First-principles data

ordered HgS0.4Se0.2Te0.4 (space group No. 119) by r²SCAN => density 7.673 g/cm³, mean distance to the nearest neighbour 2.675 Å, lattice constant a 4.439 Å, lattice constant c 30.79 Å, mean distance from the Hg site to its 4 nearest neighbours 2.704 Å
PbSnTe2 (space group No. 160), +2.4% [1-100] uniaxial strain, lateral dimensions fixed by r²SCAN (remark: without LO-TO splitting) => highest zone-center phonon 136 cm-1 [measured: unstrained Pb0.5Sn0.5Te (alloy, cubic rocksalt, Fm-3m): highest zone-centre phonon = 29.04 cm⁻¹ (5 K, inelastic neutron scattering)]
BaPdO3 (space group No. 182) by r²SCAN => theoretical band gap 1.97 eV
RhCoPd2As2 (space group No. 115) by HSE06 => density of states within about 0.2 eV of the Fermi level 0.129 states/eV per atom
hcp Au (space group P63/mmc), started as hcp by HSE06 (remark: doubtful: it includes the strain energy of another functional's geometry) => energy relative to the fcc structure 27.98 meV/atom
TiNb2Mo (space group No. 225) by PBEsol+DMFT => largest lasting moment of a d shell in the paramagnet 0.289 μB, largest instantaneous moment of a d shell 1.754 μB, mass enhancement of the quasiparticles 1.170
Mn2OSe (space group No. 122), in the Zn2OSe lattice by HSE06 => magnetic moment 2.50 μB/atom
GeSe (space group R-3m), +1.2% shear strain between [1-100] and [11-20] by LDA => lowest optical phonon at the zone centre (negative if imaginary) 69.89 cm⁻¹
ScAl2N3 (space group No. 119) by TPSS (remark: doubtful: it includes the strain energy of another functional's geometry) => formation energy -1.44 eV/atom
TiCuAl (space group No. 74) by optB86b-vdW => magnetic moment 0.32 μB/atom
Pd4ZnCuAl2 (space group No. 65) by HSE06 => lowest optical phonon at the zone centre (negative if imaginary) 34.81 cm⁻¹
NbAu2 (space group No. 139) by HSE06 => density of states within about 0.2 eV of the Fermi level 0.422 states/eV per atom, mean Fermi velocity 5.562 10⁵ m/s
CaLaGa2Si2 (space group No. 164) by PET-OMAD-S (machine-learned potential) => volume 21.5 Å³/atom
B2 MgO by HSE06 => theoretical band gap 4.16 eV [measured: MgO (Fm-3m): band gap = 8.0 eV (probably optical gap)]
MgY2 (space group No. 123) by PBEsol => resistivity from phonons at 300 K (in the basal plane) 84.67 μΩ cm, resistivity from phonons at 300 K (along c) 111.5 μΩ cm, electron-phonon coupling constant λ 0.608, electrons' mean free path at 300 K 2.035 nm
ordered Mg0.5Cd0.5Se (space group No. 115) by r²SCAN => density 4.449 g/cm³, mean distance to the nearest neighbour 2.594 Å, mean distance from Mg to its 4 nearest neighbours 2.573 Å, mean distance from Cd to its 4 nearest neighbours 2.656 Å
In5Ga2As3Sb4 (space group No. 160) by r²SCAN (remark: doubtful) => lattice thermal conductivity along the c axis at 300 K 6.425 W/(m K)
NbRuNiAl (space group I-4m2), at 2 GPa by LDA => volume 13.4 Å³/atom
rock-salt CaO (space group Fm-3m), -1% biaxial strain in the (111) plane by rigid-ion Morse (force field) => energy relative to the unstrained cell 1.572 meV/atom, mean in-plane stress, positive in tension -1.875 GPa
ordered Ba0.5Ca0.5ZrO3 (space group No. 44) by PBEsol (remark: without LO-TO splitting) => highest zone-center phonon 774 cm-1
Cu2CdSnS2Se2 (space group No. 5), +1.5% biaxial strain in (001), no Poisson relaxation by PET-OMAD-S (machine-learned potential) => energy relative to the unstrained cell 4.438 meV/atom, mean in-plane stress, positive in tension 2.036 GPa
MgNiPdAl (space group No. 139) by r²SCAN => volume 14.0 Å³/atom
MgCdO2 (space group R3m) by B3LYP => theoretical smallest direct gap 2.563 eV
HfNbO4 (space group No. 119), at 12 GPa by HSE06 => theoretical band gap 0.00 eV